First-principles data

rev-vdW-DF2 gives Pt<sub>2</sub>GeSi<sub>2</sub> (P2<sub>1</sub>/m) an electronic density of states near the Fermi level (within about 0.2 eV) of 0.315 states/eV per atom. r²SCAN gives the (110) facet of Pt<sub>2</sub>NbMg (P4/mmm) (8.1 Å slab) a ⟨d<sub>NN</sub>⟩ of 2.760 angstrom, a height difference between the highest and lowest nuclei in the film of 6.852 angstrom and a minimum interatomic distance of 2.734 angstrom. r²SCAN predicts that SnPd<sub>4</sub>Mg<sub>5</sub> (P4/mmm) has an average volume per atom of 17.3 Å3/atom. PBEsol gives AlZn<sub>2</sub>Pd<sub>5</sub> (I4/mmm) an average volume per atom of 14.0 Å3/atom. PBEsol predicts that Mn8Si (I4/mmm) has a cell parameter a of 7.365 angstrom, a lattice parameter c of 3.480 angstrom, a crystal density of 8.226 g/cm^3, a ⟨d<sub>NN</sub>⟩ of 2.377 angstrom and a minimum interatomic distance of 2.344 angstrom. Measurements on undoped MgGeO3 (Pbca) find an optical gap of 5.68 eV (polycrystal, 295 K, diffuse reflectance). revPBE0 gives substitutional Be on the Mg site in post-perovskite magnesium metagermanate (Cmcm) (1 out of 6) a calculated largest energy gap near the Fermi level of 5.491 eV and a calculated highest occupied to lowest unoccupied eigenvalue gap of 5.491 eV. r²SCAN predicts that neutral Li in an interstitial position in Al<sub>2</sub>Ga<sub>3</sub>N<sub>2</sub>P<sub>3</sub> (I-4m2) (50-atom simulation cell, with respect to the elemental phases) has an E<sub>f</sub> of -0.31 eV. N12 gives a neutral vacant Nb site (next to 7 Mn, 6 Nb and 1 Ru) in RuMn<sub>5</sub>Nb<sub>6</sub> (Immm) (24 atoms per supercell) an electronic density of states near the Fermi level (within about 0.4 eV) of 0.774 states/eV per atom. r2SCAN+rVV10 predicts that a neutral Sb vacancy (9-fold site) in Zr2GaSb3 (P-4m2) (24-atom cell) has an electronic density of states near the Fermi level (within about 0.4 eV) of 0.438 states/eV per atom. HSE06 gives Mn<sub>3</sub>Ca<sub>2</sub>O<sub>8</sub> (C2/m) (remark: not the ground state) a ΔH<sub>f</sub> of -2.21 eV per atom. PBEsol gives neutral interstitial Ag in ZnAg<sub>2</sub>Sr (R3m) (32 atoms per supercell) an electronic density of states near the Fermi level (within about 0.4 eV) of 0.429 states/eV per atom. PBEsol predicts that In<sub>12</sub>AgMg<sub>3</sub> (P4/mmm) has an electronic density of states near the Fermi level (within about 0.4 eV) of 0.417 states/eV per atom. optB88-vdW predicts that HfSeTe (C2/m) (remark: doubtful: the average over energy may be far from the value at the Fermi level itself, and can even change the other way) has an electronic density of states near the Fermi level (within about 0.4 eV) of 0.150 states/eV per atom. HSE06 predicts that NaRaAgAs2 (F222) has an average volume per atom of 25.7 Å3/atom. r2SCAN+D4 predicts that a neutral vacant Na site in NaC<sub>2</sub>O<sub>2</sub> (P2<sub>1</sub>/c) (40 atoms per supercell) has a net spin magnetisation per cell of 0.989 μB and a maximum site-projected spin moment of 0.077 μB. N12 gives the (10-10) facet of In<sub>2</sub>Rh (P-62m) (6.4 Å slab) a work function Φ of 4.01 eV. r²SCAN gives PdAu2Cu4Sn5 (P3m1) a cell parameter a of 4.162 angstrom and a lattice parameter c of 15.47 angstrom. PBEsol predicts that Fe<sub>13</sub>Si<sub>3</sub> (Pm-3m) has an electronic density of states near the Fermi level (within about 0.4 eV) of 0.949 states/eV per atom, a spin polarization around the Fermi energy of 17.64 % and a maximum site-projected spin moment of 2.446 μB. HSE06 gives Sn<sub>4</sub>OF<sub>6</sub> (P2<sub>1</sub>2<sub>1</sub>2<sub>1</sub>) an average volume per atom of 21.1 Å3/atom. r²SCAN predicts that Co<sub>8</sub>Rh (I4/mmm) has an electronic density of states near the Fermi level (within about 0.4 eV) of 0.788 states/eV per atom, a spin polarization around the Fermi energy of -61.91 % and a maximum site-projected spin moment of 1.983 μB. optPBE-vdW predicts that the (11-20) facet of Al<sub>3</sub>InP<sub>3</sub>Sb (R3m) (6.1 Å slab) has an electron affinity of 5.00 eV. PBEsol predicts that substitutional Ga on the Cd site (site 4 of 4) in Cd<sub>2</sub>MgS<sub>3</sub> (P3m1) (1 out of 12) (remark: doubtful) has a substitution energy E<sub>sub</sub> of 0.81 eV. PBEsol gives IrNiSi (F-43m) a bulk modulus of 233 GPa. HSE06 gives a sheet of Mo2S2SeTe a cell parameter a of 3.270 angstrom, a lattice constant b of 5.622 angstrom and a thickness excluding van der Waals radii of 3.615 angstrom. r²SCAN gives the (001) surface of BaCuBSe3 (C2/m) (14.1 Å film) a surface energy per unit area of 0.16 J/m^2. r²SCAN predicts that Ta4NbV3C8 (Pmm2) has an electronic density of states near the Fermi level (within about 0.4 eV) of 0.421 states/eV per atom. HSE06+D3 gives a nanosheet of Pt<sub>2</sub>SnS<sub>2</sub>Se<sub>4</sub> (C2/m) (2L) a ⟨d<sub>NN</sub>⟩ of 2.450 angstrom, a thickness excluding van der Waals radii of 8.661 angstrom and an average interlayer spacing of 5.752 angstrom. r²SCAN predicts that Mn substituting for In in rock-salt InAs (Fm-3m) (1 in 16) has a cell parameter a of 5.659 angstrom, an average distance from the dopant site to its 6 nearest neighbors of 2.638 angstrom and a volumetric strain based on volume per atom of -1.300 %. HSE06 gives substitutional Hg on the Cu site in Cu<sub>2</sub>CaO<sub>4</sub> (Pmna) (1 out of 8) a cell parameter a of 5.323 angstrom, a lattice constant b of 3.962 angstrom, a lattice parameter c of 8.380 angstrom, an average distance from the dopant site to its 4 nearest neighbors of 2.084 angstrom and a volumetric strain based on volume per atom of 2.629 %. r²SCAN predicts that Mg substituting for Ag (next to 9 Ag and 3 Ru) in RuCoAg2 (P-3m1) (6.25% Mg) has an electronic density of states near the Fermi level (within about 0.4 eV) of 0.672 states/eV per atom, a spin polarization around the Fermi energy of -36.66 %, a net spin magnetisation per cell of 25.79 μB and a maximum site-projected spin moment of 2.032 μB. r2SCAN+D3(BJ)-ATM+SOC gives the (11-20) surface of V4GeSiN2 (P-6m2) (4.4 Å film) (remark: doubtful: it includes the strain energy of another functional's geometry) a surface energy per unit area of 2.22 J/m^2. PBEsol gives the (010) facet of MgBa<sub>3</sub>Ge<sub>2</sub> (Ibam) (23.0 Å slab) a work function Φ of 2.00 eV.